With LDA, we obtain for In$_{2}$CuPd (P4/mmm) a formation energy per atom of -0.23 eV atom⁻¹.
Calculations on Cs2SnCd2Te4 (C2/m) with LDA yield a formation energy per atom of -0.65 eV atom⁻¹.
Calculations on potassium aurate (C2/m) with RPA@r2SCAN yield a formation energy per atom of -0.83 eV atom⁻¹.
With r2SCAN, we obtain for GeSi$_{2}$C$_{2}$Sn (I$\bar{4}$m2) a formation energy per atom of 0.42 eV atom⁻¹.
With MACE-MPA-0 (machine-learned potential), we obtain for Co$_{2}$RuV (P4/mmm) a formation energy per atom of -0.15 eV atom⁻¹.
Calculations on orthorhombic Sb2Se3 (Pnma) with LDA (remark: doubtful: it includes the strain energy of another functional's geometry) yield a formation energy per atom of -0.23 eV atom⁻¹. Experimentally, it has a formation enthalpy of -128 kJ/mol (at 298.15 K, by direct synthesis calorimetry).
Calculations on In$_{2}$Ag$_{3}$Cu (P1) with PET-OMat-S (machine-learned potential) yield a formation energy per atom of 0.01 eV atom⁻¹.
With LDA, we obtain for Ag$_{4}$PtCu (C2/m) a formation energy per atom of 0.05 eV atom⁻¹.